Calculated properties

Stillinger-Weber (force field) run on HgZn4Te5 (R3m), at 0.5 GPa finished: V/N = 29.1 Å^3/atom
DFT-LDA run on ordered CsNaSe₀.₅Te₀.₅ (#99) finished: V/N = 34.0 Å^3/atom
DFT (PBEsol) run on SrPdGa (#187) finished: V/N = 23.7 Å^3/atom
DFT (PBEsol) run on CrB-type CaSi finished: V/N = 23.0 Å^3/atom; vs observed: volume 24.22 Å³/atom (diffraction)
DFT-LDA run on MoWReS₅Te (#8) finished: V/N = 18.3 Å^3/atom
r2SCAN-L run on LaAuGa₆ (#123), -2% (100) biaxial strain finished: V/N = 19.5 Å^3/atom
HSE06 hybrid DFT run on HfRhPtMg (#119) finished: V/N = 16.3 Å^3/atom
DFT (PBEsol) run on SrCa3S4 (Cmmm) finished: V/N = 23.4 Å^3/atom